Calculated properties

Al1 As1 B3 N3 (Pm, No. 6) | DFT-LDA | cell volume per atom 10 Å³/atom
CoIr3Sb4TeSe3 (R3) | HSE06 hybrid DFT | cell volume per atom 20 Å³/atom
orthorhombic tridymite (silicon dioxide) (C222_1, No. 20), +0.8% uniaxial strain parallel to [100] | HSE06 hybrid DFT | cell volume per atom 16 Å³/atom; vs lab value: unstrained SiO2 (C2221): volume = 15.08 Å³/atom (diffraction)
Ca1 H1 Mg1 P1 (R-3m, No. 166), biaxial ε∥ = +1%, (11-20) plane | MACE-MPA-0 (machine-learned potential) | cell volume per atom 19 Å³/atom
cadmium indium sulfide (CdIn2S4) (I4/m, No. 87) | r2SCAN meta-GGA | cell volume per atom 26 Å³/atom; vs lab value: CdIn2S4 (Fd-3m): volume = 22.48 Å³/atom (diffraction)
Pt2AgZn (P4/mmm) | r2SCAN meta-GGA | cell volume per atom 15 Å³/atom
Au1 Ca1 Ge1 Zn2 (I4mm, No. 107) | r2SCAN+SOC | cell volume per atom 19 Å³/atom
NaRhF6 (R-3) | HISS | cell volume per atom 14 Å³/atom
Cd1 Mg1 O4 Zn2 (R3m, No. 160) | SevenNet-l3i5 (machine-learned potential) | cell volume per atom 13 Å³/atom
Bi1 Hf2 Sb1 Ti2 (I4mm, No. 107) | HSE06 hybrid DFT | cell volume per atom 21 Å³/atom
C5 Ge1 Si4 (Imm2, No. 44) | PET-OMat-S (machine-learned potential) | cell volume per atom 11 Å³/atom
Mo1 Pt1 S2 Se2 (P-6m2, No. 187) | rVV10 | cell volume per atom 21 Å³/atom
Ag1 Au2 Na1 Se2 (C2/m, No. 12) | optB88-vdW | cell volume per atom 26 Å³/atom
Se5 Sn1 Zn4 (I-4m2, No. 119) | r2SCAN+rVV10 | cell volume per atom 25 Å³/atom
Cl2 S1 Se1 Y2 (Pmm2, No. 25) | MACE-MPA-0+D3(BJ) (machine-learned potential) | cell volume per atom 27 Å³/atom
B1 Ga1 P2 (Pmc2_1, No. 26) | r2SCAN meta-GGA | cell volume per atom 16 Å³/atom
MgY2ScC (P4/mmm) | OFR2 | cell volume per atom 23 Å³/atom
La1 Rh1 Si1 (P4/nmm, No. 129) | HSE06 hybrid DFT (remark: doubtful: it relaxed to a cell whose proportions differ from the given one's by over 8%) | cell volume per atom 22 Å³/atom
Co1 Cu1 Rh1 Ta1 (F-43m, No. 216) | WC | cell volume per atom 13 Å³/atom
magnesium hafnate (MgHfO3) (R32, No. 155) | PET-OMAD-S (machine-learned potential) | cell volume per atom 12 Å³/atom
C1 N1 V1 Zr1 (R-3m, No. 166) | SevenNet-l3i5 (machine-learned potential) | cell volume per atom 11 Å³/atom
Ag1 Ca2 Cd1 (P4/mmm, No. 123) | PET-OMat-S (machine-learned potential) | cell volume per atom 27 Å³/atom
Cd3 Mg2 Se5 (R3m, No. 160) | GGA-PBEsol | cell volume per atom 27 Å³/atom
H2 K1 Pd1 Rb1 (Cmcm, No. 63) | GGA-PBEsol | cell volume per atom 21 Å³/atom
Cs3RbCu2P2 (Pm) | MS-PBEl | cell volume per atom 34 Å³/atom
Mo2 Nb1 Pt1 (P4/mmm, No. 123) | r2SCAN meta-GGA | cell volume per atom 16 Å³/atom
powellite (calcium molybdate) | PET-OMAD-S (machine-learned potential) | cell volume per atom 13 Å³/atom; vs lab value: volume = 12.98 Å³/atom (diffraction)
Al2 Hf6 Pt1 (P-62m, No. 189) | rVV10 | cell volume per atom 20 Å³/atom
Ag3 Sc2 (I4/mmm, No. 139), 10 GPa | GGA-PBEsol | cell volume per atom 17 Å³/atom
Br1 Cl1 Na2 (R-3m, No. 166) | DFT-LDA | cell volume per atom 22 Å³/atom
rock-salt hafnium mononitride (Fm-3m, No. 225) | PET-MAD-S 1.6 (machine-learned potential) | cell volume per atom 12 Å³/atom; vs lab value: volume = 11.53 Å³/atom (diffraction)
Al2 La1 Si1 Zn1 (Fmm2, No. 42) | HSE06 hybrid DFT | cell volume per atom 19 Å³/atom